Computed values

optB86b-vdW gives PbSiGe2 (P-4m2, No. 115) a cell volume per atom of 26.9 Å3/atom.

r2SCAN predicts that VTa3S10 (Amm2, No. 38) has a cell volume per atom of 27.8 Å3/atom.

PBE+U gives Nb2Zn2Mn2O9 (P-3c1, No. 165) a cell volume per atom of 11.9 Å3/atom. As measured, Nb2Zn2Mn2O9 (P3c1) has a volume of 11.46 Å³/atom (diffraction).

MACE-MPA-0+D3(BJ) (machine-learned potential) predicts that Ti2BaSrO6 (Pmm2, No. 25) has a cell volume per atom of 12.5 Å3/atom.

PBE+D3(BJ) gives rock-salt CsCl (Fm-3m) a cell volume per atom of 42.2 Å3/atom. As measured, it has a volume of 43.24 Å³/atom (diffraction).

r2SCAN predicts that Mo3Si5C8 (P3m1, No. 156) ((0001) in-plane biaxial strain of +0.75%) has a cell volume per atom of 11.4 Å3/atom.

PBEsol predicts that W3Al (R-3m, No. 166) has a cell volume per atom of 15.5 Å3/atom.

PET-OMat-S (machine-learned potential) predicts that Ru3NbO8 (Cmmm, No. 65) has a cell volume per atom of 11.1 Å3/atom.

PBE gives Bi3Sn2Ag3Au7 (P3m1, No. 156) (at a pressure of 1.5 GPa) a cell volume per atom of 23.3 Å3/atom.

PBE predicts that CuIrMn2 (Pmmm, No. 47) (+2.4% [100] uniaxial strain) has a cell volume per atom of 13.3 Å3/atom.

CHGNet 0.3.0 (machine-learned potential) predicts that Ti2ZrHfGe4Si4 (C222, No. 21) (-1.5% [010] uniaxial strain) has a cell volume per atom of 16.5 Å3/atom.

PBE+D3(BJ) gives Ti3MoS8 (P-6m2) (+1.6% uniaxial strain along [11-20]) a cell volume per atom of 18.1 Å3/atom.

vdW-DF predicts that Re3WO12 (Pmm2, No. 25) has a cell volume per atom of 13.6 Å3/atom.

PBE gives NbTaTe5 (Pm, No. 6) (at a pressure of 8 GPa) a cell volume per atom of 29.6 Å3/atom.

SevenNet-0 (machine-learned potential) gives Zn4GeSiO8 (P3m1, No. 156) a cell volume per atom of 11.4 Å3/atom.

PBEsol predicts that InAu4Sb (R3, No. 146) has a cell volume per atom of 19.7 Å3/atom.

PBE predicts that MnTiCa2O6 (P4/mmm, No. 123) (remark: not the ground state) has a cell volume per atom of 11.2 Å3/atom.

PBEsol predicts that GaScO3 (R32) has a cell volume per atom of 10.7 Å3/atom.

PBEsol+U predicts that TiZr2HfS8 (P-4m2, No. 115) has a cell volume per atom of 19.4 Å3/atom.

PET-MAD-S 1.6 (machine-learned potential) predicts that Nb2BiKO6 (P4/mmm, No. 123) (at a pressure of 2.5 GPa) has a cell volume per atom of 12.8 Å3/atom.

SevenNet-l3i5 (machine-learned potential) gives WGeSi (Amm2, No. 38) a cell volume per atom of 14.5 Å3/atom.

r2SCAN gives Ba2PCl (R-3m, No. 166) (+1.6% [11-20] uniaxial strain) a cell volume per atom of 36.0 Å3/atom. When unstrained Ba2PCl (R-3m) is measured, the volume is 35.15 Å³/atom (diffraction).

PET-OMAD-S (machine-learned potential) gives Ga5InSbAs5 (P3m1, No. 156) a cell volume per atom of 24.6 Å3/atom.

PET-MAD-S 1.6 (machine-learned potential) predicts that Hf3TiO8 (I-42m) (-2.4% uniaxial strain along [110]) has a cell volume per atom of 10.9 Å3/atom.